Within EAM (force field), hcp Pd (P6_3/mmc, no. 194) ((10-10) plane strained biaxially by -1%) is found to have an energy relative to the unstrained cell of 2.411 meV/atom and a mean in-plane stress, positive in tension of -2.622 GPa.

Within PET-MAD-S 1.6 (machine-learned potential), WTi2V2C5 (R3m, no. 160) (+2.4% biaxial strain parallel to (0001), zero out-of-plane strain) is found to have an energy relative to the unstrained cell of 19.75 meV/atom and a mean in-plane stress, positive in tension of 12.98 GPa.

Ti2WMoAl12 (I4/mmm, no. 139) (at 9 GPa) was studied in PBE, where its density of states within about 0.4 eV of the Fermi level equals 0.302 states/eV per atom.

Within PBE+D3(BJ), NbSSe (P-3m1, no. 164) is found to have a volume of 20.0 Å³ per atom.

Na2LiFeF6 (P-3m1) was studied in r2SCAN (remark: doubtful), where its hole mass (harmonic mean over directions) equals 5.411 m_e.

MoSSe (P6_3mc, no. 186) (uniaxially strained by +0.8% along [1-100]) was studied in PBE+D3(BJ), where its mean transverse strain equals -0.145 %.

Within MACE-MPA-0 (machine-learned potential), NaAgClBr (R3m, no. 160) ((0001) plane strained biaxially by +1%) (remark: without LO-TO splitting) is found to have a highest zone-center phonon frequency of 150 cm⁻¹.

B2 GaRu was studied in PBEsol, where its bulk modulus equals 231 GPa.

Sc4In3N7 (C2/m, no. 12) was studied in r2SCAN, where its lowest optical phonon at the zone centre (negative if imaginary) equals 138.7 cm⁻¹, its mean electronic relative permittivity equals 8.400 and its long-wavelength refractive index (mean over directions) equals 2.898.

MnFe2Ni9 (Cmmm, no. 65) ((001) plane strained biaxially by -0.8%) was studied in PBEsol, where its density of states within about 0.4 eV of the Fermi level equals 0.829 states/eV per atom, its spin polarisation near the Fermi level equals -33.37 %, its largest spin moment on one atom equals 3.211 μB, its energy relative to the unstrained cell equals 1.222 meV/atom and its mean in-plane stress, positive in tension equals -2.311 GPa.

MgZn4S5 (R3m, no. 160) ((0001) plane strained biaxially by +1.5%) was studied in PBE+D4, where its hole mass (harmonic mean over directions) equals 0.451 m_e.

Within PET-OMat-S (machine-learned potential), TiNbN2 (I4_1/amd, no. 141) is found to have an energy relative to the P2/m structure of 8.93 meV/atom.

PtNi3Ge4 (Pm) (-0.5% biaxial strain in the (100) plane) was studied in PET-OMat-S (machine-learned potential), where its volume equals 14.5 Å³ per atom.

cubic perovskite RbMgF3 was studied in PBE, where its mean electron effective mass equals 0.48 electron masses.

GaB3N4 (Imm2) (at 3 GPa) was studied in r2SCAN+D3(BJ), where its lattice constant a equals 2.635 Å, its lattice constant b equals 12.49 Å, its lattice constant c equals 4.729 Å, its density equals 3.376 g/cm³, its mean distance to the nearest neighbour equals 1.497 Å and its mean distance from the Ga site to its 3 nearest neighbours equals 1.699 Å.

CSn9 (I-4) was studied in LAK, where its density of states within about 0.2 eV of the Fermi level equals 0.017 states/eV per atom.

Experimentally, unstrained CdS (hexagonal, P63mc) has a band gap of 2.42 eV. rock-salt CdS (Fm-3m) (+3% biaxial strain in the (001) plane) was studied in r2SCAN, where its calculated band gap equals 0.48 eV.

Within PW91, HfGeO4 (Cmmm, no. 65) (shear strain of +3.6% between the [001] and [100] directions) is found to have a calculated band gap of 1.61 eV.

Ge5C3 (P-43m, no. 215) was studied in PBEsol, where its elastic constant C11 equals 233.1 GPa and its elastic constant C12 equals 88.63 GPa.

WVS4 (P-6m2, no. 187) was studied in HSE06, where its net magnetic moment equals 0.17 μB per atom.

Within r2SCAN+rVV10, Ga3Ge2 (R-3m, no. 166) (in the Sn3Ge2 lattice) (remark: doubtful: a control may not isolate what it is meant to, or may not be quite as described) is found to have a density of states within about 0.2 eV of the Fermi level of 0.340 states/eV per atom.

Fe2Co2PtNi (P4mm, no. 99) (+3.6% biaxial strain parallel to (001), zero out-of-plane strain) was studied in PBEsol, where its largest spin moment on one atom equals 2.869 μB.

Within r2SCAN, CrMn3Ge4 (R3, no. 146) (uniaxially strained by -3.6% along [0001]) is found to have a net magnetic moment of 1.12 μB per atom.

GeCr2SiSe6 (R3, no. 146) was studied in rVV10, where its lowest optical phonon at the zone centre (negative if imaginary) equals 97.79 cm⁻¹.

Within WC, MgTe (F-43m, no. 216) is found to have a shear modulus (Hill average) of 11.44 GPa, a Young's modulus (Hill average) of 31.06 GPa, an elastic constant C11 of 45.46 GPa, an elastic constant C12 of 31.88 GPa and an elastic constant C44 of 16.22 GPa.

Pd4GeSi3 (Pm) was studied in PET-OMat-S (machine-learned potential) (remark: without LO-TO splitting), where its highest zone-center phonon frequency equals 351 cm⁻¹.

Within PBE, InGaAlSb3 (P3m1, no. 156) ((0001) plane strained biaxially by +1%) is found to have a lowest optical phonon at the zone centre (negative if imaginary) of 34.64 cm⁻¹.

Within SevenNet-l3i5 (machine-learned potential), B2 CoAl is found to have a volume of 11.6 Å³ per atom.

Measurements on BeCl2 (Ibam) find a volume of 22.58 Å³/atom (diffraction). BeCl2 (Fm-3m, no. 225) was studied in r2SCAN+D3(BJ), where its volume equals 17.6 Å³ per atom.

Within LDA, CuAl5 (Pmmn, no. 59) is found to have a calculated band gap of 0.00 eV.

Within r2SCAN, CuPbF6 (P-1) (+1.5% shear strain between [001] and [100]) is found to have a net magnetic moment of 0.12 μB per atom.

Within PET-OMat-S (machine-learned potential), Sc3AlGaN5 (Cm) is found to have a formation energy of -1.38 eV per atom.